First-principles data

PBEsol+DMFT gives orthorhombic NbRh<sub>2</sub>Zn in Immm, no. 71 a largest paramagnetic-state d-shell local moment at long times of 0.137 μB, a largest unscreened (instantaneous) d-shell local moment of 1.698 μB and a m*/m<sub>band</sub> of 1.135.

Stillinger-Weber (force field) predicts that tetragonal HgZn<sub>4</sub>Te<sub>5</sub> in I-4m2, no. 119 (sheared by +1.2% between the [100] and [001] axes) (remark: without LO-TO splitting) has a highest phonon wavenumber at q = 0 (without LO–TO splitting) of 276 cm^-1.

r²SCAN-L gives cubic MgScPtAu in F-43m, no. 216 (constrained to the MgScPtCu lattice) a mean density of states in a window of roughly ±0.2 eV centred on E<sub>F</sub> of 0.465 states/eV per atom and a Fermi velocity averaged over the Fermi surface of 8.135 10⁵ m/s.

SevenNet-0 (machine-learned potential) predicts that EuGe2-type barium disilicide (-1.5% equibiaxial strain in (10-10)) has a volume per atom of 25.5 A^3/atom. Measurements on unstrained BaSi2 (P-3m1) find a volume of 25.20 Å³/atom (diffraction).

r²SCAN predicts that orthorhombic Y<sub>4</sub>SbS<sub>3</sub> in Cmmm, no. 65 has a resistivity ρ at 300 K of 48.4 μΩ cm.

PBEsol predicts that rhombohedral Y<sub>2</sub>ZnTiO<sub>6</sub> in R-3, no. 148 (remark: doubtful) has an electron effective mass m* of 2.25 m0.

PBEsol gives trigonal SrOs<sub>2</sub>O<sub>6</sub> in P-31m, no. 162 a volume per atom of 13.9 A^3/atom.

PBEsol+SOC gives cubic MgPtSi in F-43m, no. 216 (remark: without LO-TO splitting) a highest phonon wavenumber at q = 0 (without LO–TO splitting) of 311 cm^-1.